DFT results

BaZn3Ge [I4mm]
functional: r2SCAN
volume per atom: 21.5 Å3/atom

Tl2Ag2SnS4 [Ibam]
functional: r2SCAN+rVV10
volume per atom: 24.6 Å3/atom

potassium lanthanum sulfide [P-3m1]
functional: r2SCAN+rVV10
volume per atom: 29.2 Å3/atom
lab value: KLaS2 (R-3m): volume 28.79 Å³/atom (300 K, diffraction)

Ba2ThSnO6 [R-3], spin-paired calculation
functional: r2SCAN
volume per atom: 16.2 Å3/atom

Cs2HgSn [P3121]
functional: r2SCAN
volume per atom: 52.0 Å3/atom

Mn2FeTiO6 [P1]
functional: r2SCAN+U
volume per atom: 10.6 Å3/atom

FeMoF6 [R-3]
functional: r2SCAN+U
volume per atom: 13.2 Å3/atom

NaZnH3 [Pm-3m]
functional: PBE
volume per atom: 10.0 Å3/atom

Ca2FeN2 [C2/m]
functional: r2SCAN
volume per atom: 15.6 Å3/atom

NaYFe2O6 [Pmn21]
functional: r2SCAN+U
volume per atom: 10.5 Å3/atom

FrIO4 [I41/a]
functional: r2SCAN
volume per atom: 22.9 Å3/atom

NaBi(BO3)2 [R-3c]
functional: r2SCAN
volume per atom: 11.6 Å3/atom

K4Cu2Sb3Te8 [R3m]
functional: r2SCAN
volume per atom: 33.1 Å3/atom

silver copper selenide [P4/nmm]
functional: r2SCAN
volume per atom: 17.6 Å3/atom
lab value: AgCuSe (Pmmn): volume 17.57 Å³/atom (diffraction)

TiMnOsSi [F-43m]
functional: PBE
volume per atom: 13.0 Å3/atom

Ti2CoB2 [P4/mbm]
functional: r2SCAN
volume per atom: 10.4 Å3/atom

Pb(BF4)2 [P-3m1]
functional: r2SCAN+rVV10
volume per atom: 13.3 Å3/atom

Zr3Al3C5 [P-6m2]
functional: PBEsol
volume per atom: 12.0 Å3/atom

VNi2Ru [P4/mmm]
functional: r2SCAN
volume per atom: 11.8 Å3/atom

BaLu3ZrN5 [R3m]
functional: r2SCAN
volume per atom: 14.4 Å3/atom

Mg5Co2O7 [C2/m]
functional: r2SCAN+U
volume per atom: 9.4 Å3/atom

Y3Pt3As2 [P-62m]
functional: r2SCAN
volume per atom: 20.2 Å3/atom

MnPt3Ge [P4/nmm]
functional: PBE
volume per atom: 16.1 Å3/atom

Cs2CrH5 [P4/mmm]
functional: r2SCAN
volume per atom: 20.9 Å3/atom

Lu2Hf2O7 [Cmmm]
functional: HSE06
volume per atom: 12.6 Å3/atom

Cr3Re [Pm-3n]
functional: PBE
volume per atom: 12.7 Å3/atom

NdSn2Sb2 [P4/nmm]
functional: r2SCAN+rVV10
volume per atom: 28.6 Å3/atom

BaWO4 [Cmcm]
functional: r2SCAN
volume per atom: 19.3 Å3/atom

NaGeH3 [R3m]
functional: r2SCAN
volume per atom: 17.0 Å3/atom

MnFe2O3(OH)3 [Pmn21]
functional: r2SCAN+U
volume per atom: 8.4 Å3/atom

G-phase Nb6Ni16Ge7
functional: r2SCAN
volume per atom: 12.6 Å3/atom

LiPdHg2Bi2 [P4222]
functional: PBE
volume per atom: 22.9 Å3/atom